| Crystal | Symmetry | System | Method | Result | expt. |
|---|---|---|---|---|---|
| TiHf$_{5}$S$_{6}$ | P-62m | (0001)-plane biaxial strain: +1% | PBEsol | lowest optical phonon at the zone centre (negative if imaginary) 126.9 cm⁻¹ | - |
| ordered Mg$_{0.25}$Zn$_{0.75}$Se | P-43m | - | HISS+SOC | lowest optical phonon at the zone centre (negative if imaginary) 75.90 cm⁻¹ | - |
| SnCd$_{3}$Se$_{4}$ | I-42m | in the unit cell of Cd$_{3}$ZnSe$_{4}$ | PBEsol | lowest optical phonon at the zone centre (negative if imaginary) -47.42 cm⁻¹ | - |
| Li2O | P42/mnm | - | PBEsol | lowest optical phonon at the zone centre (negative if imaginary) 148.8 cm⁻¹; mean electronic relative permittivity 3.069; long-wavelength refractive index (mean over directions) 1.752; birefringence (extraordinary less ordinary index) -0.143 | Li2O (Fm-3m): electronic permittivity 2.68 (infrared reflectivity); Li2O (antifluorite (C1), Fm-3m): refractive index 1.644 (at 589 nm) |